Q: What does N12 give for La$_{3}$FeSn [P4mm]?
A: The density of states within about 0.2 eV of the Fermi level is 0.567 states/eV per atom.

Task: estimate the N12 result for RbB$_{2}$NbO$_{6}$ [R-3].
Answer: energy of formation -2.55 eV per atom

Task: estimate the rVV10 result for HgF [I4/mmm] (external pressure of 8 GPa).
Answer: volume 16.6 Å³ per atom
Measurements on HgF (I4/mmm) at ambient pressure find a volume of 18.25 Å³/atom (diffraction).

Task: estimate the r²SCAN result for TaNb$_{2}$Pt$_{3}$Al$_{6}$ [Cmmm].
Answer: volume 15.5 Å³ per atom

Q: What does LDA give for Sr$_{2}$Li$_{2}$CoO$_{2}$S$_{2}$ [I4/mmm] (uniaxial strain ε = -0.75% along [001])?
A: The density of states within about 0.2 eV of the Fermi level is 0.400 states/eV per atom, the spin polarisation near the Fermi level is -72.10 % and the largest spin moment on one atom is 1.587 μB.

Task: estimate the r²SCAN+D3(BJ) result for RbSrH2F [P4/mmm, no. 123].
Answer: hole mass (harmonic mean over directions) 0.858 m_e

Q: What does HSE06 give for Cs2SeF2Cl4 [I4/mmm] (+2.25% uniaxial strain along [110]) (remark: without LO-TO splitting)?
A: The top optical phonon is 475 cm⁻¹.

Q: What does MACE-MPA-0 (machine-learned potential) give for TiNb4CN4 [P3m1]?
A: The elastic constant C44 is 68.16 GPa, the Poisson's ratio (Hill average) is 0.340, the longitudinal speed of sound in a polycrystal is 8.112 km/s, the transverse speed of sound in a polycrystal is 3.999 km/s and the elastic Debye temperature is 603.5 K.
As measured, TiNb4CN4 (alloy, Fm-3m) has a Poisson's ratio of 0.24 (sound velocity).